r2SCAN+rVV10 predicts that BaCu2ZnSe3 (P42/mmc) has a calculated energy band gap of 0.0 eV.

r²SCAN gives hexagonal NaNbS2 (P63/mmc) an average volume per atom of 18 A^3/atom. When it is measured, the volume is 17.81 Å³/atom (diffraction).

r2SCAN+rVV10 gives triclinic Cs2C7N10 (P1) a formation energy from the elements of -0.1 eV atom⁻¹.

r²SCAN gives trigonal LiV2Cl6 (P-31c) a maximum local magnetic moment of 2.33 μ_B, a magnetization of 0.33 T, a Fermi-level spin polarization magnitude of 100 % and a FM stabilisation energy against the most favourable competing order of 11 meV per magnetic atom.

r2SCAN linear response predicts that SrTcO3 (Pm-3m) has a spin-wave bandwidth (linear response) of 256 meV, a Curie-Weiss temperature from linear response of -1098 K and a magnon velocity from linear response of 89.2 km/s.

r²SCAN predicts that tetragonal LuUCN (P4/mmm) has a magnetization M of 0.0 μB per atom.

PBEsol+DMFT at 600 K, paramagnetic predicts that perovskite-type CdVO3 (double counting: following, kelvin: 600) has an energy gap from paramagnetic DMFT of 0.0 eV, a ratio of the DMFT effective mass to the band mass of 2.1, a Sommerfeld constant per formula unit calculated within DMFT of 15.9 mJ/(mol K²), a largest PM-state long-lived site magnetic moment along one axis calculated with DMFT of 0.6 μ_B and a largest instantaneous local magnetic moment along one axis from DMFT of 1.58 μ_B.

r2SCAN+U predicts that LiMn2O4 (Pm) has a density of 4.41 g/cm3. As measured, LiMn2O4 (spinel, Fd-3m) has a density of 4.28 g/cm³ (theoretical (fully dense) value).

r²SCAN predicts that monoclinic SrCa3N6 (C2/m) has a density of 3.09 g/cm3, a decomposition energy ΔE_d (compound minus competing phases) of 43 meV atom⁻¹, a cohesive energy of 4.35 eV atom⁻¹ and a DOS at E_F of 0.38 per eV per atom.

r²SCAN predicts that chalcopyrite InGaP2 has an average volume per atom of 23 A^3/atom.

HSE predicts that rhombohedral Y2CI2 (R-3m) has a calculated E_g^dir of 1.57 eV.

r2SCAN+rVV10 predicts that Cs2Ba3S4 (C2/m) has a formation energy from the elements of -2.0 eV atom⁻¹.